Calculated properties

berndtite (tin disulfide) (P-3m1) by GW (G0W0@PBE) -> theoretical Eg^dir 2.503 eV [experiment: smallest direct gap 2.88 eV (optical measurement)]
B2 CoFe (Pm-3m) by PBEsol -> magnetic moment 2.3 μB per atom [experiment: saturation moment per atom 2.4 μB (nearly complete atomic order)]
WOS (Cmmm) by vdW-DF-C09 -> theoretical energy gap 0.0 eV
CdAl4O7 (C2/c), +1.2% uniaxial strain along [100] by PET-OMAD-S (machine-learned potential) -> V/N 12 A^3/atom
L12 PdNi3 (Pm-3m) by MACE-MPA-0 (machine-learned potential) (remark: without LO-TO splitting) -> highest optical phonon frequency at Γ 241 cm^-1
GeSb2Se4, two-dimensional (2D) nanosheet, uniaxial ΔL/L0 = -1% along the in-plane direction orthogonal to a shortest lattice vector by rev-vdW-DF2 -> mean NN distance 2.775 Å, height difference Δz between the highest and lowest atoms 10.56 Å, shortest center-to-vertex distance in the Se coordination polyhedron 2.623 Å, longest Se–neighbour distance in the first coordination sphere 2.997 Å, transverse in-plane strain ε_trans 0.312 %
SiIn (Fm-3m) by PBEsol (remark: without LO-TO splitting) -> highest optical phonon frequency at Γ 215 cm^-1
PbGeO2 (Cm) by PBE0@PBE -> theoretical Eg^dir 3.058 eV